DFT results

[DFT-PBEsol] Ru2As3N (Pm): spectral reflectance at 589 nm = 50.02 %, real part of the complex refractive index at 589 nm = 4.874, k (589 nm) = 2.122, real part of the complex refractive index at 193 nm = 1.488, k (193 nm) = 2.821
[hybrid DFT (HSE06)] Cd3HgSSe3 (P3m1): theoretical direct gap E_g,dir = 1.134 eV
[DFT-PBEsol] Ta2MoOs (Fm-3m): elastic constant C44 = 121.8 GPa, Poisson's ratio from the Hill-averaged bulk and shear moduli = 0.285, polycrystalline longitudinal sound velocity = 5.327 km/s, v_t (polycrystal) = 2.919 km/s, elastic-constant Debye temperature T_D = 384.8 K
[r2SCAN+D3(BJ)] oxygen (Cmcm): median of the optical transition energies = 2.387 eV
[DFT-PBEsol] Pb2Hg2SeTe3 (P-4m2) (remark: doubtful: two programs disagree under PBEsol): effective mass of electrons = 0.32 m₀
[DFT (LDA)] TaCo5Al4 (P4/mmm) (remark: doubtful: it includes the strain energy of another functional's geometry): E_f = -0.6 eV per atom
[hybrid DFT (HSE06)] strontium monoxide (P63/mmc), -2% biaxial strain parallel to (11-20): V/N = 17 Å3/atom [measured: unstrained SrO (Fm-3m): volume 14.99 Å³/atom (diffraction)]
[DFT-PBEsol] Ta2Se3 (P21/m), +3% biaxial strain parallel to (001): theoretical band gap = 0.0 eV
[PET-OMat-S (machine-learned potential)] Rh4Fe (R-3m): modulus of rigidity (Hill average) = 119.8 GPa, VRH-averaged elastic modulus E = 292.3 GPa, elastic constant C11 = 356.6 GPa, elastic constant C12 = 84.58 GPa, elastic constant C13 = 75.29 GPa, elastic constant C33 = 382.8 GPa
[PBEsol+DMFT] KRuBi2O6 (R3), -3.6% biaxial strain in the (0001) plane, other dimensions held: largest screened d-shell local moment in the paramagnetic phase = 1.247 μB, largest equal-time local magnetic moment of any d shell = 1.918 μB, effective mass enhancement = 2.590
[DFT-PBEsol] Ag4Au5Zn (P2/m), +1% uniaxial strain along [100], other dimensions held: DOS within ~0.2 eV of E_F = 0.284 states/eV per atom, strain energy = 0.999 meV atom⁻¹, σ_uniaxial (tensile > 0) = 1.952 GPa
[hybrid DFT (HSE06)] ordered Cd0.75Hg0.25Se (R3m), keeping the Cd3HgS4 lattice: mean NN distance = 2.553 Å, average distance from the Se site to its 4 nearest neighbors = 2.555 Å
[DFT-PBEsol] NaSc2SbO6 (R3): bulk modulus K = 130 GPa
[hybrid DFT (HSE06)] chromium diboride (R-3m), -2.4% biaxial strain parallel to (10-10): theoretical band gap = 0.0 eV [measured: unstrained CrB2 (P6/mmm): band gap 0 eV (a metal, no gap)]
[TM] FeNiAs (P-62m), ferromagnetic alignment (remark: doubtful): V/N = 12 Å3/atom
[DFT-PBEsol] Y3FeIn (Pm-3m): E_f = -0.1 eV per atom
[mBEEF] Mo3Co2NiSi3 (P3m1), -1% strain applied along the [1-100] axis: theoretical band gap = 0.0 eV
[DFT-PBEsol] Ti2Mn2Ir2GaSi (C222), 120° magnetic spiral: unit cell dimension a = 5.898 Å, lattice constant b = 5.904 Å, unit-cell parameter c = 5.919 Å, mass density = 11.08 g/cm^3, mean NN distance = 2.548 Å
[DFT-PBEsol] ZrAu3 (Pmmn): DOS within ~0.2 eV of E_F = 0.491 states/eV per atom, modulus of rigidity (Hill average) = 55.16 GPa, VRH-averaged elastic modulus E = 149.4 GPa, Poisson's ratio from the Hill-averaged bulk and shear moduli = 0.354, polycrystalline longitudinal sound velocity = 3.917 km/s, v_t (polycrystal) = 1.861 km/s
[DFT (r2SCAN)] PbHg2BeTe4 (R3m): theoretical direct gap E_g,dir = 0.556 eV
[DFT (r2SCAN)] Zr3NbTi2Ge4 (Amm2), -1.6% biaxial strain parallel to (100): spectral reflectance at 589 nm = 49.12 %, real part of the complex refractive index at 589 nm = 3.417, k (589 nm) = 2.712, real part of the complex refractive index at 193 nm = 2.271, k (193 nm) = 2.543
[SG4] C3H6CrN2O6 (P21/m) (remark: doubtful): directional harmonic mean hole mass ⟨1/m_h*⟩⁻¹ = 5.551 m₀
[DFT (r2SCAN)] UAuSb2 (P4/nmm), +1% biaxial strain parallel to (001): theoretical band gap = 0.0 eV
[DFT (LDA)] Tl2SbBi (P-4m2): DOS within ~0.4 eV of E_F = 0.216 states/eV per atom
[OFR2] Ni2CuSn (Fm-3m), at 4 GPa: V/N = 13 Å3/atom [measured: Ni2CuSn (Fm-3m) at ambient pressure: volume 13.05 Å³/atom (diffraction)]
[r2SCAN+D3(BJ)] thiourea (CH4N2S) (Pnma) (remark: doubtful): unit cell dimension a = 7.383 Å [measured: a = 7.657, b = 8.588, c = 5.485 Å (diffraction, on the paper's own axes)]
[DFT-PBEsol] chalcopyrite ZnGeP2 (I-42d), -1% biaxial strain in the (110) plane: V/N = 19 Å3/atom [measured: unstrained ZnGeP2 (I-42d): volume 20.05 Å³/atom (diffraction)]
[DFT-PBEsol] Sc4GeTe3 (Pm-3m), Immm order with 50% unlike pairs: theoretical band gap = 0.0 eV
[HSE06+D3] C6HCl2N3O6 (C2): theoretical direct gap E_g,dir = 4.021 eV
[DFT (LDA)] CrHfF6 (I4/mmm): lowest zone-center optical phonon frequency (negative if imaginary) = -29.84 1/cm
[r2SCAN+rVV10] HfZr3Se6Te2 (P3m1), P = 4.5 GPa: unit cell dimension a = 3.740 Å, unit-cell parameter c = 24.05 Å, mass density = 6.732 g/cm^3, mean NN distance = 2.690 Å
[B1WC] Ga5Al3P6As2 (Cm): theoretical direct gap E_g,dir = 2.512 eV